Simulation summary

According to r²SCAN+rVV10, triclinic K₅As₂O₄(N₃)₃ in P1 has a calculated density of 2.51 g/cm³, a signed distance to the hull of all other phases (positive above) of 127 meV/atom and an E_coh of 4.04 eV atom⁻¹.
At the r²SCAN+rVV10 level, Mn3Se2Br2 in Imma shows a formation energy per atom of -0.97 eV atom⁻¹.
At the r²SCAN+rVV10 level, monoclinic Cr₂OCl₂ in C2/m shows a calculated density of 3.63 g/cm³, a signed distance to the hull of all other phases (positive above) of 188 meV/atom and an E_coh of 4.10 eV atom⁻¹.
At the r2SCAN level, monoclinic rubidium zinc indium phosphide RbZnInP₂ in C2/m shows a formation energy per atom of -0.48 eV atom⁻¹.
At the r2SCAN level, tetragonal strontium osmium silicide SrOs₂Si₂ in I4/mmm (no spin) shows a modulus of elasticity in shear of 77 GPa and a Young's modulus of 183 GPa.
At the r2SCAN level, tetragonal TaMo₄Sn₄ intermetallic in I4/m shows an atomic volume of 19.2 Å³/atom.
According to r2SCAN, orthorhombic manganese iron sulfide MnFe₂S₄ in Pmn2₁ has a net magnetic moment μ of 0.00 μB per atom.
At the G0W0@r²SCAN level, tetragonal lithium aluminum sulfide LiAlS₂ in I4̄2d shows a computed minimum direct gap minus fundamental gap from G0W0, excluding exciton binding of 0.00 eV.
According to r²SCAN+rVV10, CsCu3O4 in P4/mmm has a formation energy per atom of -0.92 eV atom⁻¹.
At the r2SCAN level, orthorhombic tantalum chromium silicide TaCrSi in Pnma shows a calculated density of 10.03 g/cm³, a signed distance to the hull of all other phases (positive above) of -14 meV/atom, an E_coh of 5.82 eV atom⁻¹ and a total DOS at the Fermi energy of 0.22 per eV per atom.
According to r²SCAN with independent particles and HSE06's gap, at 589 nm, cubic strontium hydride SrH₂ in Fm3̄m (gap: HSE06, wavelength: 589, thickness: 500) has a refractive index n at 589 nm (below the direct band gap) of 1.83 and a Δn at 589 nm (for hν < direct Eg) of 0.000.
According to r²SCAN+U+rVV10, Mn7Br13 in P3 has a formation energy per atom of -1.12 eV atom⁻¹.
According to r²SCAN+rVV10, PdSeS in Pca21 has an atomic volume of 20.5 Å³/atom.
At the r²SCAN+rVV10 level, rhombohedral Li₃TeS₃Cl in R3m shows a formation energy per atom of -1.10 eV atom⁻¹.
According to PBE, rhombohedral Ca₂Ni intermetallic in R3̄m has a net magnetic moment μ of 0.00 μB per atom.
According to r2SCAN, K2BiNbO6 in Ima2 has a net magnetic moment μ of 0.00 μB per atom.
According to HSE06, tetragonal calcium platinum fluoride CaPtF₄ in I4/mcm has a computed smallest direct gap of 3.90 eV.
At the r2SCAN level, Ba3ZnON2 in P4/mmm shows a modulus of elasticity in shear of 30 GPa and a Young's modulus of 77 GPa.
According to r²SCAN+rVV10, monoclinic potassium molybdenum oxide K₂Mo₅O₁₅ in P2₁/m has a calculated density of 4.41 g/cm³, a signed distance to the hull of all other phases (positive above) of 9 meV/atom, an E_coh of 5.60 eV atom⁻¹ and a total DOS at the Fermi energy of 0.06 per eV per atom.
At the r²SCAN+rVV10 level, monoclinic Sb₂S₃ in P2₁ shows an atomic volume of 27.5 Å³/atom. As measured, Sb2S3 (Pnma) has a volume of 24.36 Å³/atom (diffraction).
At the r2SCAN level, Na2C3O7 in P21 shows a formation energy per atom of -1.59 eV atom⁻¹.
According to r²SCAN+rVV10, tetragonal Ba(HF₂)F in P4₂/mnm has a net magnetic moment μ of 0.00 μB per atom.
According to PBE, hexagonal scandium cobalt boride ScCo₃B₂ in P6/mmm has a computed Eg of 0.00 eV.
According to optB86b-vdW, vacancy-ordered double perovskite Rb₂PdBr₆ has an atomic volume of 30.6 Å³/atom. As measured, Rb2PdBr6 (Fm-3m) has a volume of 27.94 Å³/atom (diffraction).